First-principles data

r²SCAN gives Mg2SiGeO6 [No. 12] (1:1 superlattice) a mean atomic volume of 8.6 A^3/atom.
SevenNet-l3i5 (machine-learned potential) gives SrCaAu2Zn2 [No. 26] (1:1 superlattice) a mean atomic volume of 23.2 A^3/atom.
r²SCAN gives Y2SeSF2 [No. 13] (2:2 superlattice) a mean atomic volume of 20.3 A^3/atom.
HSE06 predicts that La2NiCuAs2 [P-6m2] has a mean atomic volume of 21.0 A^3/atom.
GGA-PBEsol gives Ag2ScInS4 [No. 17] (2:2 superlattice) a mean atomic volume of 23.5 A^3/atom.
r²SCAN gives HfRuGe [No. 187] a mean atomic volume of 16.5 A^3/atom.
As measured, Pt2Si (I4/mmm) has a volume of 15.49 Å³/atom (diffraction). PET-OMat-S (machine-learned potential) predicts that Pt2Si [I4/mmm] has a mean atomic volume of 15.7 A^3/atom.
Experiment gives SnSe2 (P-3m1) a volume of 25.74 Å³/atom (diffraction). r2SCAN+D3(BJ) predicts that 4H-SnSe2 [P63mc] has a mean atomic volume of 26.3 A^3/atom.
GGA-PBEsol gives Zn4SSe3 [No. 121] a mean atomic volume of 21.6 A^3/atom.
PET-OMat-S (machine-learned potential) predicts that γ'-MoC [P63/mmc] has a mean atomic volume of 10.4 A^3/atom.
PET-OMat-S (machine-learned potential) predicts that CaCoAuSiGe [No. 44] (1:1 superlattice) has a mean atomic volume of 17.9 A^3/atom.
GGA-PBEsol gives MgMnW2O8 [No. 3] (1:1 superlattice) (remark: not the ground state) a mean atomic volume of 11.0 A^3/atom.
HISS predicts that HfZrTiAlN [Pmma] (2 + 2 superlattice) has a mean atomic volume of 15.8 A^3/atom.
When CaO (Fm-3m) is measured, the volume is 13.91 Å³/atom (diffraction). GGA-PBEsol gives rock-salt CaO [Fm-3m] a mean atomic volume of 13.6 A^3/atom.
r²SCAN predicts that LaIr2AsSi [No. 107] has a mean atomic volume of 18.0 A^3/atom.
PET-OMat-S (machine-learned potential) predicts that Zr2Fe7 [C2/m] has a mean atomic volume of 13.6 A^3/atom.
GGA-PBEsol gives In2AlGaN2As2 [Pc] (2 + 2 superlattice) a mean atomic volume of 18.8 A^3/atom.
GGA-PBEsol predicts that Mg2ZnAs2 [No. 156] has a mean atomic volume of 19.8 A^3/atom.
Experiment gives CaMoO4 (I41/a) a volume of 12.99 Å³/atom (298 K, diffraction). GGA-PBEsol predicts that powellite (CaMoO4) has a mean atomic volume of 12.7 A^3/atom.
r²SCAN gives Sc2GeTe [R-3m] a mean atomic volume of 23.5 A^3/atom.
MACE-MPA-0 (machine-learned potential) predicts that K2TiCl5 [No. 123] has a mean atomic volume of 30.1 A^3/atom.
LAK predicts that ZrTiGe2 [No. 51] (remark: doubtful) has a mean atomic volume of 18.2 A^3/atom.
PET-MAD-S 1.6 (machine-learned potential) gives Zr3CuAuIn [No. 123] (1:1 superlattice) a mean atomic volume of 19.6 A^3/atom.
Measurements on ZrV2 (Fd-3m) find a volume of 17.23 Å³/atom (diffraction). HSE06 predicts that C15 ZrV2 [No. 227] has a mean atomic volume of 16.1 A^3/atom.